Simulation summary

[r²SCAN] HfMn2Pt9 (P4/mmm), silver-for-platinum substitution (Ag(Pt)) (site 4 of 4), dopant: Ag, 11.1%: unit-cell parameter a = 3.951 Å, cell parameter along the c axis = 11.94 Å, doped-site bond distance d_avg, averaged over the 12 nearest neighbours = 2.830 Å, volume change per atom = 1.175 %
[HSE] ramsdellite O2Ti (Pnma): unit-cell parameter a = 9.428 Å, unit cell dimension b = 2.954 Å, cell parameter along the c axis = 4.893 Å [experiment: a = 9.459, b = 2.958, c = 4.902 Å (diffraction, on the paper's own axes)]
[r2SCAN+rVV10] Mg2C3 (C2/m), Au substituting for Mg, 1 in 16: energy of substitution = 3.55 eV
[vdW-DF3-opt1] (1 0 0)-oriented PtRuScSn surface (I-4m2), 4.3 Å thick film: electronic DOS in a window of about ±0.2 eV centered on the Fermi energy = 0.356 states/eV per atom
[HSE] (1 0 0)-oriented MoTa3W2 surface (P2/m), 5.6 Å thick film: calculated Eg = 0.00 eV
[HSE] BrHIY, neutral hydrogen vacancy (V(H)) in a sheet, 36 atoms per supercell, pure elements as reference: E_form = 1.09 eV
[r2SCAN+SOC] Sc4SeTe4 (C2/m): electronic DOS in a window of about ±0.2 eV centered on the Fermi energy = 0.449 states/eV per atom
[r2SCAN+SOC] HfPtSr (P4/nmm): electronic DOS in a window of about ±0.4 eV centered on the Fermi energy = 0.867 states/eV per atom
[GGA-PBEsol] (1 1 0)-oriented CN2Zn surface (I-42d), 9.3 Å thick film: calculated minimum direct band gap = 3.613 eV
[optB88-vdW] HfS8Ti2Zr, antimony-for-titanium substitution (Sb(Ti)) in a sheet, 1 out of 6: E_vac − EF = 6.27 eV
[r²SCAN] NiO3Sn (R3c), iron-for-nickel substitution (Fe(Ni)), 1 out of 8: unit-cell parameter a = 5.230 Å, cell parameter along the c axis = 14.03 Å, doped-site bond distance d_avg, averaged over the 6 nearest neighbours = 2.107 Å, volume change per atom = 0.717 %
[HISS] Al4CO4 (Cmc2_1), niobium-for-aluminum substitution (Nb(Al)) (site 3 of 3), dopant: Nb, 4.17% (remark: doubtful): calculated largest gap near EF = 2.698 eV
[r²SCAN] (11-20)-oriented AuIn2Ni surface (P-3m1), 6.2 Å thick film: E_vac − EF = 4.29 eV
[MACE-MPA-0 (machine-learned potential)] As5Sc6Se (C2/m): arithmetic mean of the Voigt and Reuss shear moduli = 58.54 GPa, polycrystalline Young's modulus (Hill) = 141.2 GPa, Voigt-Reuss-Hill Poisson ratio ν_VRH = 0.206, polycrystalline longitudinal elastic wave velocity vl = 5.711 km/s, polycrystalline transverse sound velocity = 3.474 km/s, Debye temperature from elastic constants = 416.6 K
[BEEF-vdW] CSc4Se3 (I4/mmm): electronic DOS in a window of about ±0.4 eV centered on the Fermi energy = 0.457 states/eV per atom
[r²SCAN] (1 0 0)-oriented Ga5NP4 surface (Imm2), 7.4 Å thick film: mean NN distance = 2.163 Å, film thickness (nucleus to nucleus) = 6.218 Å, minimum distance between any two atoms = 1.867 Å
[SevenNet-l3i5 (machine-learned potential)] Ag3AuCr2Pd2 (Fmmm) (remark: doubtful: it relaxed to a cell whose proportions differ from the given one's by over 8%): formation energy = 0.12 eV atom⁻¹
[TM] NbNi2Si2 (I4/mmm), aluminum-for-nickel substitution (Al(Ni)), 1 out of 10 (remark: doubtful: it includes the strain energy of another functional's geometry): energy of substitution = 1.00 eV
[BEEF-vdW] (1 1 1)-oriented Br6K2V surface (Fm-3m), 17.6 Å thick film: total magnetic moment per atom = 0.11 μB/atom
[optB88-vdW] InRhF6 (C2/m), sheet, 2 layers: directional harmonic mean hole mass ⟨1/mh*⟩⁻¹ = 4.723 mₑ
[HISS] (11-20)-oriented AsGa3InSb3 surface (R3m), 6.5 Å thick film (remark: doubtful: this k-mesh is coarse for a metal): E_vac − E_VBM = 5.28 eV
[DD-RSH-CAM] K2NiF4-type Ba2O4Sn, niobium-for-tin substitution (Nb(Sn)), 1 out of 5: calculated largest gap near EF = 3.342 eV, calculated energy of the lowest unoccupied state relative to the highest occupied state = 2.811 eV, total spin magnetic moment of the cell = 1 μB, largest atomic spin magnetic moment = 0.560 μB
[optB88-vdW] GaMg6Zn (Fmmm), gold-for-magnesium substitution (Au(Mg)) (next to 2 Ga, 8 Mg and 2 Zn), 1 out of 24 (remark: doubtful: it includes the strain energy of another functional's geometry): energy of substitution = -1.01 eV
[LDA] As8Ga9N (P31m), neutral arsenic vacancy (V(As)) (site 3 of 3), 36 atoms per supercell, pure elements as reference (remark: doubtful: it includes the strain energy of another functional's geometry): E_form = 2.78 eV
[GGA-PBEsol] Ca2Ir2In (P4/mbm), (100) surface, 10.3 Å film: E_surf = 1.20 J m⁻²
[PBEsol+DMFT] BiNbO4 (P-1), Fe substituting for Bi (7-fold site), 1 in 4: largest long-lived d-shell local moment in the paramagnetic state = 4.725 μB, largest instantaneous d-shell moment m_inst = 4.751 μB
[GAM] GeSi11 (C2): highest Γ-point phonon frequency of the simulation cell = 508.8 1/cm
[GGA-PBEsol] (0 1 0)-oriented BrILi2 surface (Cm), 4.3 Å thick film: calculated minimum direct band gap = 4.776 eV
[r²SCAN] In2Ni9Sc (R-3m), lutetium-for-scandium substitution (Lu(Sc)), 1 out of 4: electronic DOS in a window of about ±0.4 eV centered on the Fermi energy = 0.927 states/eV per atom, DOS spin polarization near EF = -39.95 %, total spin magnetic moment of the cell = 12.5 μB, largest atomic spin magnetic moment = 0.474 μB
[GGA-PBEsol] Al2CuSe4 (I-42m): cell volume per atom = 22.5 A^3/atom
[GGA-PBEsol] (10-11)-oriented AlCo2Cu2 surface (R-3m), 8.8 Å thick film: E_surf = 1.82 J m⁻²
[GGA-PBEsol] BaPdSn3, slab model of the (100) surface, thickness of about 10 Å, with substitution of the outermost Pd by Pt (remark: doubtful): electronic DOS in a window of about ±0.2 eV centered on the Fermi energy = 0.473 states/eV per atom